Simulation summary

crystal, symmetry, system, functional, result, experiment
ScSn2TaO6, "Amm2, no. 38", -, r²SCAN, mean electron mass 0.39 m_e, -
V2O5, Pmmn, on the lattice of Ta2O5, HSE, calculated smallest direct gap 2.470 eV, "unstrained V2O5 (Pmmn): smallest direct gap = 2.3 eV (powder, diffuse reflectance)"
ferroelectric orthorhombic zirconia, -, under +1.2% shear between [001] and [010], r²SCAN, mean distance to the nearest neighbour 2.068 Å; shortest distance from Zr to its first shell of neighbours 2.035 Å; longest distance from Zr to its first shell of neighbours 2.275 Å, -
Ta2NbPd, P4/mmm, -, r²SCAN+SOC, density of states within about 0.2 eV of the Fermi level 0.908 states/eV per atom; mean Fermi velocity 3.601 10⁵ m/s, -